| compound | space group | case | method | remark | result | measured |
|---|---|---|---|---|---|---|
| Mg2Hf2OHF13 | No. 1 | - | r²SCAN+rVV10 | - | density 4.41 g/cm3; ΔE vs. competing phases 158 meV atom⁻¹; cohesive energy of the solid 5.19 eV/atom | - |
| MnGeN2 | No. 122 | temperature: 300 | r2SCAN | without scattering by spins | κ_L along the highest-κ direction at 300 K (r2SCAN, BTE) 64.84 W/m-K; isotropic average of the lattice thermal conductivity tensor at 300 K without isotopic disorder (phonon Boltzmann equation, r2SCAN meta-GGA) 56.64 W/m-K; lattice thermal conductivity κ_a at 300 K from r2SCAN BTE calculations 49.17 W/m-K; b-axis κ_l at T = 300 K obtained by solving the BTE with the r²SCAN functional 49.17 W/m-K; lattice thermal conductivity κ_L in the c direction at 300 K from the phonon BTE with the r2SCAN functional 64.84 W/m-K | - |
| montroydite (HgO) | Pnma | - | r²SCAN+U | - | average volume per atom 16.7 Å³ per atom | volume = 16.07 Å³/atom (diffraction) |
| TiSe5 | No. 11 | - | r²SCAN+D4 | - | net magnetic moment μ 0.00 Bohr magnetons per atom | - |
| LuS2 | No. 129 | (111) surface | r²SCAN+rVV10 | - | WF 4.79 eV | - |
| BiMnPtO5 | Pbam | temperature: 300, mass of: Pt, mass: 47.9 | Boltzmann equation in r²SCAN, with Pt's mass set to 47.9 | without scattering by spins | directionally averaged κ_L at 300 K from the r2SCAN phonon BTE with one element's mass altered 3.89 W/m-K; largest eigenvalue of κ_lat (r2SCAN, phonon BTE, T = 300 K, one element's mass altered) 4.50 W/m-K; smallest principal component of the lattice thermal conductivity tensor at 300 K from the Boltzmann transport equation with r²SCAN and a modified mass for one element 3.31 W/m-K; ratio of κ_ph along the most conductive direction to that along the least conductive at 300 K with one element assigned a different mass (Boltzmann transport, r²SCAN meta-GGA) 1.36; orientationally averaged lattice thermal conductivity κ_l at 300 K with monoisotopic elements and mass substitution on one species (Peierls–Boltzmann equation, r2SCAN) 3.93 W/m-K; κ_L along a at 300 K (BTE, r2SCAN, one element's mass modified) 3.31 W/m-K | - |
| Ta2Si2P5 | No. 160 | spin-orbit: if heavy | Eliashberg theory (on r²SCAN's linear response, with PBEsol's spin-orbit correction) | - | r2SCAN superconducting coherence length in the clean limit, including any spin-orbit correction 92 nm; relative spread of the superconducting gap over the Fermi surface (r2SCAN, with any SOC correction) 58 %; product λ⟨ω²⟩ of EPC constant and mean square phonon frequency in r2SCAN, with any SOC correction 316 meV² | - |
| Sn3Te2Se | Pnma | - | r2SCAN | - | density 5.97 g/cm3; ΔE vs. competing phases 17 meV atom⁻¹; cohesive energy of the solid 3.12 eV/atom | - |
| K2SnNb3O9 | No. 156 | - | r2SCAN | - | calculated band gap E_g 0.00 eV | - |
| Sr2Cu(PO4)2 | No. 12 | - | r²SCAN+U | - | ΔH_f -2.78 eV/atom | - |
| HfO2 | No. 31 | temperature: 300, grain: 20 | Boltzmann equation in r²SCAN | - | average κ_L at 300 K (BTE, r2SCAN) 13.14 W/m-K; lattice thermal conductivity along the least conductive direction at 300 K (BTE, r2SCAN) 10.29 W/m-K; κ_L,max/κ_L,min at 300 K (r2SCAN, BTE) 1.43; mean relative phonon linewidth at 300 K (BTE, r2SCAN) 2.00 %; r2SCAN BTE coherent share of κ_lat at 300 K 2.00 %; r2SCAN orientationally averaged lattice thermal conductivity κ_lat for 20 nm grains at 300 K 5.1 W/m-K | HfO2 (phase not stated): thermal conductivity = 1.14 W/(m K) (298 to 698 K) |
| Y3CN | No. 12 | - | r2SCAN | - | ΔH_f -0.99 eV/atom | - |
| Cs4MgCd2BeAu4Te8 | No. 21 | - | r²SCANh | - | calculated band gap E_g 2.86 eV | - |
| Er3Hg2Bi | No. 164 | - | a learned potential, on a structure that the potential relaxed and DFT didn't | - | MLIP-relaxed volume (no DFT relaxation) 25.07 Å³ per atom; MLFF formation energy E_form of the MLFF-optimised structure without DFT re-optimisation -0.620 eV/atom; energy relative to competing phases from a machine-learning potential, on a geometry optimized with the potential but not with DFT 112 meV atom⁻¹ | - |
| IrTe2 | P2/m | wavelength: 1550, thickness: 10 | r²SCAN, for the best-conducting or the mean polarisation | above a zero of ε1 at 0.30 eV that is too damped to count | energy of the lowest-lying plasmon mode for the most conducting or the mean polarization 20.37 eV | - |
| Lu2BeO4 | No. 62 | - | r2SCAN | - | ΔH_f -3.57 eV/atom | - |
| Y2Ag6O2Br7Cl | No. 99 | - | r2SCAN | - | incompressibility 41 GPa | - |
| Be2SnSiP4 | No. 82 | - | HSE06 | - | calculated band gap E_g 1.63 eV | - |
| CsRb2VTe4 | No. 36 | - | r²SCAN+rVV10 | - | net magnetic moment μ 0.00 Bohr magnetons per atom | - |
| PaTcGe | No. 62 | - | r2SCAN | - | ΔH_f -0.57 eV/atom | - |
| K4Ge4TaNb3O20 | No. 4 | - | r2SCAN | - | incompressibility 66 GPa | - |
| Cs2TlAs3P4 | No. 62 | (210) surface | r²SCAN+rVV10 | - | E_surf 0.26 J/m^2 | - |
| La3YN4 | No. 217 | - | HSE06 | - | calculated minimum direct energy gap 0.86 eV | - |
| Ti2SnO6 | No. 60 | (110) surface | r2SCAN | - | E_surf 1.27 J/m^2 | - |
| Li2LuYFe2H12 | No. 122 | - | r2SCAN | - | net magnetic moment μ 0.00 Bohr magnetons per atom | - |
| Si19C4 | No. 218 | temperature: 900, bands: hse06, carriers: holes, doping: 19 | strained cells' levels (r²SCAN, without spin-orbit coupling) | - | deformation potential E_def of the valence band 1.0 eV | - |
| ZnIn2Ga2As4Te | No. 1 | - | r²SCAN+rVV10 | - | calculated band gap E_g 0.66 eV | - |
| Sr2PtAu | No. 225 | - | r²SCAN+rVV10 | - | incompressibility 56 GPa | - |
| Ni2InGa | No. 25 | - | r2SCAN | - | average volume per atom 15.6 Å³ per atom | - |
| PbSiF6 | No. 2 | - | HSE06 | - | calculated minimum direct energy gap 7.74 eV; calculated electronic band gap E_g with SOC included 6.89 eV | - |
| W3IrC2 | No. 187 | - | r2SCAN | - | average volume per atom 12.0 Å³ per atom | - |
| TiBO3 | C2/c | - | a search for other structures (r²SCAN+U, from learned potentials' guesses) | - | ΔE from this crystal to the lowest-energy alternative found by structure search 16 meV atom⁻¹ | - |